formula; symmetry; method; atomic volume [Å³/atom]; measured
Hf₃Ti₇Ga₃Sb₃; P6̄2m, #189; DFT (r2SCAN); 18.4; -
PdP4; P21/c; DFT (r2SCAN); 17.0; -
Li₂SbSe₃; C2/m, #12; DFT (r2SCAN); 21.4; -
NdSeS; P2₁/c, #14; DFT (r2SCAN); 23.4; -
Ba₂CuZnCr₂F₁₄; C2/c, #15; r²SCAN+U; 13.0; -
BaMnPuSe₄; P2₁/m, #11; r²SCAN+rVV10; 27.0; -
Pt₄AuZn₅; P4/mmm, #123; DFT (r2SCAN); 14.5; -
CuAlSi; F-43m; DFT (r2SCAN); 14.8; -
K₂Cu₂USe₄; C2/m, #12; r²SCAN+rVV10; 24.5; -
AmP₇; P2₁/c, #14; DFT (r2SCAN); 20.2; -
V₂NiPt₃; Cmmm, #65; DFT (r2SCAN); 13.9; -
TlBiMg₂O₆; R3, #146; DFT (r2SCAN); 12.1; -
C₁₆H₄N₄Cl₄; P1̄, #2; r²SCAN+rVV10; 12.3; volume = 12.89 Å³/atom (296 K, diffraction)
Sm₂Ru₃Sn₅; I4̄3m, #217; DFT (r2SCAN); 21.4; -
Zr₆In₂Al; P6̄2m, #189; DFT (r2SCAN); 22.5; -
Y₆RuSe₅; C2/m, #12; DFT (r2SCAN); 24.8; -
NiGe₂; Pnnm, #58; DFT (r2SCAN); 15.3; -
Ba2ErPuO6; C2/m; DFT (r2SCAN); 16.1; -
SrWMnP₂; I4̄m2, #119; DFT (r2SCAN); 19.2; -
Sc₂Mo₂Ge₂C; C2/m, #12; DFT (r2SCAN); 16.5; -
CsRbSiSeS₂; C2/m, #12; r²SCAN+rVV10; 31.8; -
CuSeO4·5H2O; P-1; r²SCAN+U+rVV10; 8.7; -
Sr₂AgWO₆; C2/m, #12; DFT (r2SCAN); 13.8; -
SrCa2ZnO4; Cmcm; DFT (r2SCAN); 14.1; -